With BEEF-vdW, we obtain for KSbS2 in P-3m1 a calculated band gap of 0.90 eV. In experiments on KSbS2 (C2/c), the band gap is 1.67 eV (polycrystal, 300 K, database entry flagged as not calculated).
With PBEsol+DMFT, we obtain for HfVS2Te2 in P-6m2 (on the lattice of HfMoS2Te2) a calculated band gap of 0.00 eV.
With hybrid DFT (HSE06), we obtain for MoHfTi2C4 in P2/m a calculated band gap of 0.00 eV.
With r2SCAN+SOC, we obtain for Ba2Sb in I4/mmm a calculated band gap of 0.00 eV.
With DD-RSH-CAM, we obtain for Al2InSc3N6 in P-3m1 a calculated band gap of 2.70 eV.
Calculations on Al3In2As2Sb3 in Imm2 (fixed In2Ga3As2Sb3 cell) with hybrid DFT (HSE06) yield a calculated band gap of 1.23 eV.
With hybrid DFT (HSE06), we obtain for W2TaB2 in P4/mbm a calculated band gap of 0.00 eV.
Calculations on In2Pt2Sr in I4/mmm with hybrid DFT (HSE06) yield a calculated band gap of 0.00 eV.
With WC, we obtain for Zr2InN in P63/mmc (+1.5% biaxial strain in the (0001) plane, other dimensions held) a calculated band gap of 0.00 eV.
Calculations on ZrLuPSe in R3m (fixed ScZrPSe cell) with HISS yield a calculated band gap of 0.00 eV.
Calculations on CuIn in P-1 (on the lattice of AuIn) with hybrid DFT (HSE06) yield a calculated band gap of 0.00 eV.
With HSE12, we obtain for Zn2ScSbO6 in R3 a calculated band gap of 5.01 eV.
With hybrid DFT (HSE06), we obtain for AlB2P3 in P3m1 (+0.75% uniaxial strain parallel to [0001]) a calculated band gap of 0.74 eV.
Calculations on CoAlF5 in Immm with DFT (PBEsol) yield a calculated band gap of 0.29 eV.
Calculations on TaS2 in R-3m (-2.4% uniaxial strain along [1-100]) with r2SCAN+SOC yield a calculated band gap of 0.00 eV.
Calculations on CdPbSSe in P3m1 (fixed PbHgSSe cell) with hybrid DFT (HSE06) yield a calculated band gap of 2.01 eV.
With hybrid DFT (HSE06), we obtain for PbSnSeTe in Pmm2 a calculated band gap of 0.64 eV.
Calculations on ST12 germanium (-1.5% isotropic strain within the (001) plane) with GFN1-xTB (tight binding) yield a calculated band gap of 0.58 eV.
With DFT-LDA, we obtain for GaInNb4 in C2/m a calculated band gap of 0.00 eV.
Calculations on magnesium germanium nitride (MgGeN2) in R3m (+1% isotropic strain within the (10-10) plane) with hybrid DFT (HSE06) yield a calculated band gap of 1.36 eV. In the lab, MgGeN2 (Pna21) shows a band gap of 4.28 eV (film, optical transmittance).
Calculations on AlFeMnW in F-43m with hybrid DFT (HSE06) (remark: doubtful) yield a calculated band gap of 0.25 eV.
Calculations on AsPS3 in Pc with HISS+SOC yield a calculated band gap of 3.32 eV.
With TASK, we obtain for Cd5SSe3Te in R3m (pressure: 2 GPa) a calculated band gap of 1.32 eV.
With hybrid DFT (HSE06), we obtain for AlGa4P4Sb in Imm2 (-3% isotropic strain within the (001) plane) a calculated band gap of 0.94 eV.
With HSEsol, we obtain for SnTiS3Se in Pm (pressure: 4 GPa) a calculated band gap of 0.00 eV.
With hybrid DFT (HSE06), we obtain for Ru3Nb2Sc in P4/mmm a calculated band gap of 0.00 eV.
With GW (G0W0 from PBE), we obtain for MoP in P-6m2 (+0.5% biaxial strain in the (0001) plane) a calculated band gap of 0.00 eV. Experimentally, unstrained MoP (P-6m2) has a band gap of 0 eV (a metal, no gap).
Calculations on vacancy-ordered double perovskite cesium zirconium iodide with hybrid DFT (HSE06) yield a calculated band gap of 2.78 eV.
Calculations on BaB2HfO6 in R-3 (+2% uniaxial strain along [11-20]) with M05-2X yield a calculated band gap of 9.68 eV.
Calculations on Cd4SeS2Te in Pm with DFT (PBEsol) yield a calculated band gap of 0.38 eV.
Calculations on In2MgGeN4 in Pm with r2SCAN0 yield a calculated band gap of 2.32 eV.
With DFT-LDA, we obtain for B3AlP2Sb2 in P3m1 a calculated band gap of 0.00 eV.